First-principles data

compound & symmetry & case & experiment & functional & volume [Å^3/atom] \\
\hline
Sc$_2$Zr$_3$Sb$_4$ & P6$_3$/mcm & - & - & DFT (r2SCAN) & 22.4 \\
ReCl$_2$ & R$\bar{3}$m & - & - & DFT (r2SCAN) & 17.8 \\
Lu$_2$NbO$_5$(OH) & P2$_1$/c & - & - & DFT (r2SCAN) & 11.5 \\
LiDy3Rh3 & R-3 & - & - & DFT-PBE & 19.6 \\
ordered Rb$_{1.5}$K$_{0.5}$Se & P2$_1$/m & - & - & r2SCAN+rVV10 & 36.4 \\
CaTiSiO5 & C2/c & - & volume = 11.49 Å³/atom (diffraction) & DFT-PBE & 11.8 \\
WAs$_2$ (tungsten diarsenide) & C2/m & - & - & DFT (r2SCAN) & 17.0 \\
CaMoO$_4$ (calcium molybdenum oxide) & P4/nbm & - & CaMoO4 (I41/a): volume = 12.99 Å³/atom (298 K, diffraction) & DFT (r2SCAN) & 12.8 \\
Tl$_2$PbSnS$_4$ & Cc & - & - & r2SCAN+rVV10 & 26.9 \\
SnTaF$_7$ & P2$_1$ & - & - & r2SCAN+rVV10 & 14.6 \\
Zr$_2$RuIn$_8$ & P4/mmm & - & - & DFT (r2SCAN) & 21.9 \\
inverse spinel nickel manganite & Imma & - & NiMn2O4 (Fd-3m): volume = 10.77 Å³/atom (diffraction) & r2SCAN+rVV10 & 10.3 \\
Sr3CaO4 & Pm-3m & - & - & r2SCAN+rVV10 & 16.2 \\
Sc$_2$H & P3m1 & - & - & DFT-PBE & 17.2 \\
TaFeSi & Pnma & - & - & DFT (r2SCAN) & 13.6 \\
BaPb$_2$(CO$_3$)$_2$F$_2$ & R$\bar{3}$m & - & volume = 14.03 Å³/atom (293 K, diffraction) & r2SCAN+rVV10 & 13.6 \\
ZrTa2Os2Ir & Imma & - & - & DFT (r2SCAN) & 16.5 \\
SiO$_2$ (silicon(IV) oxide) & P3$_1$21 & - & SiO2 (P41212): volume = 14.36 Å³/atom (301 K, diffraction) & DFT (r2SCAN) & 16.4 \\
Cu$_4$Hf$_3$O$_8$ & R$\bar{3}$m & - & - & DFT-PBE & 14.3 \\
Ti3B8P6 & P-3m1 & - & - & DFT-PBE & 11.3 \\
CrRuBr6 & P-62m & - & - & r2SCAN+U+rVV10 & 27.2 \\
Eu$_2$AlSiO$_6$ & P4/mmm & - & - & hybrid DFT (HSE06) & 10.1 \\
Ta$_3$Fe$_2$Si$_3$ & Cmcm & - & - & DFT-PBE & 13.9 \\
Na$_2$CoH$_5$ & I4mm & - & - & DFT (r2SCAN) & 10.6 \\
LaRu$_2$As$_2$ & I4/mmm & - & - & DFT-PBE & 19.2 \\
Li$_7$Cd$_4$In$_2$P$_7$ & Cm & - & - & DFT (r2SCAN) & 19.6 \\
Cs$_4$MgI$_6$ & Im$\bar{3}$m & - & - & r2SCAN+rVV10 & 55.7 \\
VB (vanadium monoboride) & Pnma & no spin & VB (Cmcm): volume = 9.43 Å³/atom (diffraction) & DFT (r2SCAN) & 9.0 \\
CaIn$_2$N$_2$ & R$\bar{3}$m & - & - & DFT (r2SCAN) & 15.8 \\
LuHf2TaO8 & P1 & - & - & DFT (r2SCAN) & 11.2 \\
RbCuO$_2$ & Cmcm & - & volume = 19.50 Å³/atom (diffraction) & r2SCAN+rVV10 & 18.9 \\
UPdSb & P6$_3$/mmc & - & - & r2SCAN+rVV10 & 23.3 \\